Simulation summary

Within DFT-PBEsol, Pd₅Pt₂Fe₇ in P4/mmm is found to have a volume of 13 Å3/atom. Pd₂FeSe₂ in Ibam (-0.8% uniaxial strain along [010]) was studied in DFT-PBEsol, where its volume equals 15 Å3/atom. GaIn₄AsSb₄ in Imm2 was studied in N12, where its volume equals 32 Å3/atom. GaAl3P2As2 in Cmm2 was studied in DFT-PBEsol, where its volume equals 22 Å3/atom. Within DFT-PBEsol, WNbSi₃C₅ in P3m1 is found to have a volume of 11 Å3/atom. Within SevenNet-0 (machine-learned potential), Fe2Pd9Bi in I4/mmm (at 5 GPa) (remark: not the ground state) is found to have a volume of 15 Å3/atom. Within r²SCAN+D4, GaB₃N₄ in Imm2 (at 2 GPa) is found to have a volume of 10 Å3/atom. Within DFT-PBEsol, BiPTe₂S₄ in P1 (at 8 GPa) is found to have a volume of 21 Å3/atom. Cu₂V in Immm was studied in DFT-r2SCAN, where its volume equals 12 Å3/atom. rock salt hafnium nitride in Fm-3m was studied in DFT-PBEsol, where its volume equals 11 Å3/atom. Experiment gives it a volume of 11.53 Å³/atom (diffraction). Within DFT-r2SCAN, CsTlTaCl6 in P3m1 is found to have a volume of 29 Å3/atom. Within DFT-PBEsol, CrCs₂ClBr₅ in I4mm (spins ferromagnetic) is found to have a volume of 32 Å3/atom.